Computed values

PBEsol run on VGeSi in I4mm finished: calculated density = 6.270 g/cm3, mean nearest-neighbour distance = 2.578 Å, cell length a = 3.176 Å, lattice parameter c = 7.962 Å, average V-site bond length (10 nearest neighbors) = 2.611 Å
PBEsol run on cubic FeGa4 in Im-3m, no. 229 (remark: doubtful) finished: calculated density = 6.782 g/cm3, mean nearest-neighbour distance = 2.370 Å, cell length a = 5.473 Å, average Fe-site bond length (8 nearest neighbors) = 2.370 Å
PBE run on monoclinic ordered Sn0.125Si0.375Ge0.5 in Cm, no. 8, Cm order with 38% unlike pairs finished: calculated density = 4.300 g/cm3, mean nearest-neighbour distance = 2.451 Å, cell length a = 26.69 Å, lattice constant b = 4.065 Å, lattice parameter c = 7.056 Å, cell angle beta (conventional cell) = 95.23 deg
PBEsol run on orthorhombic HfWO5 in Pmc21, no. 26 finished: calculated density = 6.131 g/cm3, mean nearest-neighbour distance = 1.843 Å, cell length a = 3.525 Å, lattice constant b = 11.31 Å, lattice parameter c = 6.008 Å, average Hf-site bond length (4 nearest neighbors) = 1.959 Å
r2SCAN run on tetragonal molybdenum monoarsenide in I41md, no. 109 finished: calculated density = 8.747 g/cm3, mean nearest-neighbour distance = 2.549 Å, cell length a = 3.343 Å, lattice parameter c = 11.61 Å, average Mo-site bond length (6 nearest neighbors) = 2.555 Å
PBEsol run on hexagonal AgAu4Sn in P-6m2, no. 187 finished: calculated density = 15.41 g/cm3, mean nearest-neighbour distance = 2.744 Å, cell length a = 4.742 Å, lattice parameter c = 5.614 Å, average Sn-site bond length (11 nearest neighbors) = 2.941 Å
PBEsol run on AlB2-type HfB2 in P6/mmm finished: calculated density = 11.38 g/cm3, mean nearest-neighbour distance = 2.035 Å, cell length a = 3.127 Å, lattice parameter c = 3.448 Å, average Hf-site bond length (12 nearest neighbors) = 2.496 Å [lab value: density 11.2 g/cm³ (ceramic, bulk density), a = 3.141, c = 3.47 Å (ZrB2 type, hexagonal, X-ray diffraction)]
PBE run on monoclinic SbGa3P3As in Cm, no. 8 finished: calculated density = 4.504 g/cm3, mean nearest-neighbour distance = 2.430 Å, cell length a = 14.27 Å, lattice constant b = 3.929 Å, lattice parameter c = 6.954 Å, cell angle beta (conventional cell) = 109.4 deg
PBE run on cubic RuCu3 in Fm-3m, no. 225 finished: calculated density = 9.536 g/cm3, mean nearest-neighbour distance = 2.546 Å, cell length a = 5.879 Å, average Ru-site bond length (8 nearest neighbors) = 2.546 Å
PBE run on D03 Cu3Al finished: calculated density = 7.227 g/cm3, mean nearest-neighbour distance = 2.532 Å, cell length a = 5.848 Å, average Cu-site bond length (8 nearest neighbors) = 2.532 Å [lab value: a = 5.84 Å (β1, unstable phase, about 300 C)]
PBEsol run on cubic YHg in Pm-3m, no. 221 finished: calculated density = 9.755 g/cm3, mean nearest-neighbour distance = 3.175 Å, cell length a = 3.666 Å, average Hg-site bond length (8 nearest neighbors) = 3.175 Å [lab value: a = 3.682 Å (diffraction)]
PBE run on potassium chloride, -1.2% biaxial strain in the (001) plane finished: calculated density = 1.943 g/cm3, mean nearest-neighbour distance = 3.153 Å, shortest K–neighbor distance in the first coordination shell = 3.153 Å, first-shell K bond distance (max.) = 3.205 Å, strain along the (001) plane normal = 0.426 % [lab value: unstrained KCl (sylvite, Fm-3m): density 2 g/cm³ (specific gravity, rounded)]
PBEsol run on double perovskite cesium sodium indium chloride, +0.8% biaxial strain in the (001) plane finished: calculated density = 3.499 g/cm3, mean nearest-neighbour distance = 2.778 Å, shortest Cl–neighbor distance in the first coordination shell = 2.510 Å, first-shell Cl bond distance (max.) = 2.767 Å, strain along the (001) plane normal = -0.401 %
PBEsol run on rhombohedral FeMnSSe in R3m, no. 160 finished: calculated density = 6.406 g/cm3, mean nearest-neighbour distance = 2.337 Å, cell length a = 3.482 Å, lattice parameter c = 16.42 Å, average Fe-site bond length (6 nearest neighbors) = 2.403 Å
PBE+D3(BJ) run on tetragonal zinc selenide in P4/nmm, no. 129 finished: calculated density = 5.604 g/cm3, mean nearest-neighbour distance = 2.514 Å, cell length a = 4.064 Å, lattice parameter c = 5.179 Å, shortest interatomic distance involving Zn = 2.514 Å [lab value: ZnSe (zincblende, F-43m): density 5.27 g/cm³]
PBE+D3(BJ) run on trigonal TaWS3Se in P3m1, no. 156 finished: calculated density = 8.002 g/cm3, mean nearest-neighbour distance = 2.457 Å, cell length a = 3.260 Å, lattice parameter c = 12.18 Å, average W-site bond length (6 nearest neighbors) = 2.478 Å